Computed values

[optB88-vdW] trigonal Pt3 S1 Se5 (space group P3m1, no. 156), (0001) plane strained biaxially by -2%: near-Fermi-level density of states (DOS, window half-width ≈ 0.2 eV) = 0.192 states/eV per atom
[PBEsol] orthorhombic Ag3 Au1 Ga1 In3 (space group Amm2, no. 38), (010) plane strained biaxially by -3%: near-Fermi-level density of states (DOS, window half-width ≈ 0.2 eV) = 0.352 states/eV per atom
[rVV10] orthorhombic Mo3 W2 (space group Fmmm, no. 69): near-Fermi-level density of states (DOS, window half-width ≈ 0.2 eV) = 0.550 states/eV per atom
[revPBE] Ag5AuSn2 (space group Pmm2): near-Fermi-level density of states (DOS, window half-width ≈ 0.2 eV) = 0.296 states/eV per atom
[PBEsol] W4Mo3 (space group Fmm2), +2% uniaxial strain along [010]: near-Fermi-level density of states (DOS, window half-width ≈ 0.2 eV) = 0.516 states/eV per atom, strain energy per atom = 6.967 meV atom⁻¹, σ (uniaxial, tension positive) = 7.372 GPa
[PBE] Hf3ZrN4 (space group Cmmm), +1% biaxial strain in the (001) plane: near-Fermi-level density of states (DOS, window half-width ≈ 0.2 eV) = 0.328 states/eV per atom, strain energy per atom = 3.645 meV atom⁻¹, average in-plane stress (tensile positive) = 4.926 GPa
[LDA] cubic Fe2 Th1 (space group Fd-3m, no. 227), under 12 GPa pressure: near-Fermi-level density of states (DOS, window half-width ≈ 0.2 eV) = 1.590 states/eV per atom, DOS spin polarization near EF = -47.29 %, maximum atom-resolved spin moment = 1.350 μ_B
[LDA] Mo1 S6 V1 W1, sheet: near-Fermi-level density of states (DOS, window half-width ≈ 0.2 eV) = 0.461 states/eV per atom
[PBEsol] Fe5Co4Pd (space group P4/mmm), +1% biaxial strain in the (001) plane: near-Fermi-level density of states (DOS, window half-width ≈ 0.2 eV) = 0.778 states/eV per atom, DOS spin polarization near EF = -65.08 %, maximum atom-resolved spin moment = 2.853 μ_B, strain energy per atom = 1.405 meV atom⁻¹, average in-plane stress (tensile positive) = 2.157 GPa
[LDA] MnP-type iridium monosilicide (space group Pnma, no. 62): near-Fermi-level density of states (DOS, window half-width ≈ 0.2 eV) = 0.372 states/eV per atom
[LDA] cubic Au1 Ga1 Li2 (space group F-43m, no. 216), under 15 GPa pressure: near-Fermi-level density of states (DOS, window half-width ≈ 0.2 eV) = 0.254 states/eV per atom, avg. Fermi velocity vF = 11.41 10⁵ m/s
[PBEsol] SrCaRu2O6 (space group I-42m), +3% uniaxial strain along [110], other dimensions held: near-Fermi-level density of states (DOS, window half-width ≈ 0.2 eV) = 0.671 states/eV per atom, DOS spin polarization near EF = -19.83 %, maximum atom-resolved spin moment = 0.782 μ_B, strain energy per atom = 9.568 meV atom⁻¹, σ (uniaxial, tension positive) = 8.141 GPa
[revPBE] rhombohedral ferric oxide (space group R-3c, no. 167): near-Fermi-level density of states (DOS, window half-width ≈ 0.2 eV) = 0.794 states/eV per atom, DOS spin polarization near EF = -98.89 %, maximum atom-resolved spin moment = 0.870 μ_B; vs experiment: ordered moment 5 μB (α, corundum, for Fe, approximate, neutron diffraction)
[LDA] rhombohedral Ca3 Ge5 Si1 (space group R3, no. 146), (0001) plane strained biaxially by -1.6%: near-Fermi-level density of states (DOS, window half-width ≈ 0.2 eV) = 0.109 states/eV per atom
[LDA] trigonal Se4 Sn3 Te2 (space group P-3m1, no. 164), (0001) plane strained biaxially by +2% (remark: doubtful: the k-mesh, or the interpolation on it, may be too coarse): near-Fermi-level density of states (DOS, window half-width ≈ 0.2 eV) = 0.345 states/eV per atom
[r2SCAN+rVV10] 1T-RhTe2 (space group P-3m1), -1.2% biaxial strain in the (0001) plane: near-Fermi-level density of states (DOS, window half-width ≈ 0.2 eV) = 0.503 states/eV per atom, avg. Fermi velocity vF = 6.503 10⁵ m/s, strain energy per atom = 3.081 meV atom⁻¹, average in-plane stress (tensile positive) = -1.758 GPa
[PBE] delta-hafnium nitride: near-Fermi-level density of states (DOS, window half-width ≈ 0.2 eV) = 0.311 states/eV per atom, avg. Fermi velocity vF = 10.71 10⁵ m/s, isotropic shear modulus μ (Hill approximation) = 155.6 GPa, VRH-averaged elastic modulus E = 392.0 GPa, stiffness matrix element C11 = 589.4 GPa, stiffness matrix element C12 = 113.1 GPa; vs experiment: shear modulus 174 GPa (rock salt), Young's modulus 464 GPa (NaCl type), C11 679 GPa (295 K, neutron scattering), C12 119 GPa (295 K, neutron scattering)
[AM05] S4 Sn1 Ti1, sheet: near-Fermi-level density of states (DOS, window half-width ≈ 0.2 eV) = 0.127 states/eV per atom
[LDA] tetragonal Ga2 Zn1 (space group P4/mmm, no. 123), with the lattice vectors of CuGa2: near-Fermi-level density of states (DOS, window half-width ≈ 0.2 eV) = 0.258 states/eV per atom, avg. Fermi velocity vF = 13.12 10⁵ m/s
[PBEsol] tetragonal Ga1 Hg2 Ni3 (space group P4/mmm, no. 123), with the lattice vectors of Ni3Zn2Ga: near-Fermi-level density of states (DOS, window half-width ≈ 0.2 eV) = 0.425 states/eV per atom
[PBEsol] IrMoO5 (space group Amm2), +0.8% biaxial strain in the (001) plane (remark: doubtful): near-Fermi-level density of states (DOS, window half-width ≈ 0.2 eV) = 0.276 states/eV per atom
[LDA] Ta (space group Fm-3m): near-Fermi-level density of states (DOS, window half-width ≈ 0.2 eV) = 1.201 states/eV per atom, avg. Fermi velocity vF = 5.834 10⁵ m/s
[PBEsol] monoclinic As1 In4 P1 Sb2 (space group Cm, no. 8), (001) plane strained biaxially by +3% (remark: doubtful): near-Fermi-level density of states (DOS, window half-width ≈ 0.2 eV) = 0.044 states/eV per atom
[r²SCAN] LaFeO3 (space group Pm-3m), on the lattice of LaAlO3: near-Fermi-level density of states (DOS, window half-width ≈ 0.2 eV) = 0.341 states/eV per atom, DOS spin polarization near EF = -45.50 %, maximum atom-resolved spin moment = 3.162 μ_B; vs experiment: unstrained LaFeO3 (Pnma): ordered moment 4.6 μB (for Fe)